Task: estimate the r2SCAN result for Ba3SeO6 in R-3.
Answer: mass per unit volume 6.15 g cm⁻³, ΔE vs. competing phases 2 meV per atom and cohesive energy per atom 4.79 eV atom⁻¹

Task: estimate the PBEsol result for rhombohedral Ba3Au2 intermetallic in R-3.
Answer: mass per unit volume 7.47 g cm⁻³, ΔE vs. competing phases -10 meV per atom and D(E_F) 0.91 per eV per atom

Task: estimate the r2SCAN result for orthorhombic Rh16W7O42(SO6) in Fmmm.
Answer: atomic volume 10.6 A^3/atom

Q: What does r2SCAN+rVV10 give for arsenopyrite-type RuAsS?
A: The crystal elongation from the Wulff construction is 1.02, the degree of flatness of the equilibrium particle shape is 1.28, the Wulff area ratio A_{hkl}/A_total for the dominant form is 32 %, the mean specific surface energy of the Wulff polyhedron is 1.53 J/m^2, the nanoparticle formation energy (size 5 nm) is -0.423 eV atom⁻¹ and the degree of sphericity of the equilibrium crystal habit is 0.901.

Task: estimate the r2SCAN+rVV10 result for monoclinic tetraphosphorus heptaoxide in P21/c.
Answer: enthalpy of formation -1.81 eV atom⁻¹

Q: What does r2SCAN give for cubic YCu6O8I in Fm-3m?
A: The enthalpy of formation is -1.22 eV atom⁻¹.

Q: What does r2SCAN give for tetragonal TaPd9Sn2 intermetallic in P4/mmm?
A: The magnetization M is 0.00 μB per atom.

Q: What does r2SCAN give for monoclinic Ca4RhZn intermetallic in C2/c?
A: The E_surf for the lowest-energy termination of the most easily formed face is 0.45 J/m^2 and the work function ϕ of the energetically favoured termination of the easiest-to-form crystal face is 2.72 eV.

Task: estimate the r2SCAN+rVV10 result for the (210) surface of half-Heusler CePdBi.
Answer: specific surface energy 1.20 J/m^2

Q: What does r2SCAN+rVV10 give for orthorhombic neodymium scandium oxide in Pnma (remark: 4f levels left out)?
A: The calculated E_g is 4.93 eV.
Measurements on NdScO3 (Pnma) find a band gap of 5.52 eV (film, ellipsometry).

Q: What does an optimally tuned hybrid (PBE-based) give for monoclinic potassium gallium oxide K2Ga4O7 in C2/c?
A: The SR exact-exchange weight from optimal tuning is 29.4 % and the spread of the Wannier function used for tuning is 1.05 Å².

Q: What does r2SCAN give for Zn35MoO36 in P3m1?
A: The atomic volume is 12.0 A^3/atom.

Task: estimate the a fit to the RPA's screening (on r2SCAN's bands) result for Ag2ZnSiTeSe3 in Cm.
Answer: range-separation parameter 1.21 Å⁻¹

Q: What does r2SCAN give for tetragonal calcium silver oxide CaAg2O4 in I41/a?
A: The atomic volume is 12.7 A^3/atom.

Q: What does r2SCAN+rVV10 give for the (110) surface of orthorhombic scandium titanium oxide Sc2TiO5 in Cmcm?
A: The ionisation energy I at the semilocal level is 6.70 eV and the electron affinity χ from a semilocal functional is 3.07 eV.

Q: What does r2SCAN give for the (0001) surface of LiNb2CS2 in P3m1?
A: The specific surface energy is 0.83 J/m^2.